Calculated properties

- ordered CrTa₀.₅Nb₀.₅O₄ (Imm2, #44): PBEsol largest on-site spin moment 2.718 μB
- TaVSn₂S₆TeSe (P3m1, #156), +2.4% (0001) biaxial strain, out-of-plane dimension fixed: r²SCAN net magnetic moment μ 0.2 μB/atom
- Mg₂Zn₅O₇ (R3m, #160), 8 GPa: r²SCAN change in cell volume -4.845 %
- Ru (ruthenium), biaxial ε∥ = +2%, (0001) plane: GFN1-xTB (tight binding) softest optical mode frequency at q = 0 (negative if unstable) 153.6 cm-1
- rutile chromium dioxide (P4₂/mnm, #136), biaxial ε∥ = -2.4%, (110) plane: PBEsol (remark: doubtful) E_strain 24.02 meV atom⁻¹
- NiAs-type platinum monobismuthide: PET-MAD-S 1.6 (machine-learned potential) volume 23 A^3/atom [measured: volume 22.13 Å³/atom (diffraction)]
- Ti7NiSi8 (Pm), -0.75% biaxial strain in the (001) plane: PBEsol longest Ni bond length in the first coordination shell 2.480 Å, out-of-plane strain ε⊥ for the (001) orientation 0.650 %
- B2 CuZr, biaxial ε∥ = +1.5%, (111) plane: revPBE DOS within ~0.2 eV of EF 1.444 states/eV per atom, mean Fermi speed 2.807 10⁵ m/s, largest on-site spin moment 0.001 μB
- ZnB4Sn (Pmmm): LDA (remark: doubtful: it includes the strain energy of another functional's geometry) ΔEf 0.6 eV per atom
- Bi3AlO6 (Imm2): PBE (remark: doubtful: it includes the strain energy of another functional's geometry) ΔEf -1.3 eV per atom
- AlB₅N₆ (P-6m2, #187), 0.5 GPa: HSE06@PBE calculated band-gap energy 5.1 eV
- Ba₃Pb₂O₇ (I4/mmm, #139): r²SCAN ΔEf -2.2 eV per atom
- antiperovskite MgCNi₃: revPBE DOS within ~0.2 eV of EF 0.887 states/eV per atom
- ordered MoSi₀.₅Ge₁.₅ (Amm2, #38): r²SCAN DOS within ~0.2 eV of EF 0.134 states/eV per atom
- smithsonite (zinc carbonate) (R-3c, #167): PBEsol (remark: without LO-TO splitting) top zone-centre optical mode 1405 cm-1 [measured: highest zone-centre phonon 1408 cm⁻¹ (powder, Raman)]
- ordered Hf₀.₂₅Zr₀.₂₅Ti₀.₅O₂ (Pmm2, #25), uniaxial strain ε = +1.2% along [001]: PBEsol lattice parameter a 3.859 Å, lattice constant b 3.876 Å, lattice constant c 10.22 Å, mass per unit volume 5.362 g/cm³, mean nearest-neighbour distance 1.982 Å, minimum first-shell distance around O 1.942 Å
- CaBe₂CS (P3m1, #156), biaxial ε∥ = +3.6%, (0001) plane: PBE0@PBE calculated band-gap energy 2.9 eV
- FeMnCdPb (P4mm, #99), 1.5 GPa: PBEsol calculated band-gap energy 0.0 eV
- MoIrSi (F-43m), on the lattice of MoCoSi: PBE (remark: doubtful) mean Fermi speed 4.351 10⁵ m/s
- Ga3AlSb4 (R3m): r²SCAN harmonic average of the effective mass of holes over crystal directions 0.089 mₑ
- WSSe (P-3m1, #164): SevenNet-l3i5+D3(BJ) (machine-learned potential) relative energy E_rel (reference: P-6m2 ordering) 11.62 meV atom⁻¹
- ordered Cd₀.₂₅Zn₀.₇₅Se₀.₅Te₀.₅ (P-4m2, #115): MACE-MPA-0 (machine-learned potential) single-crystal elastic constant C44 24.94 GPa
- ilmenite-type manganese metastannate (R-3, #148), biaxial ε∥ = -1.5%, (0001) plane: r²SCAN (remark: doubtful) calculated band-gap energy 1.0 eV
- Na₄IrO₄ (I4/m, #87), 5 GPa: PBE softest optical mode frequency at q = 0 (negative if unstable) 162.0 cm-1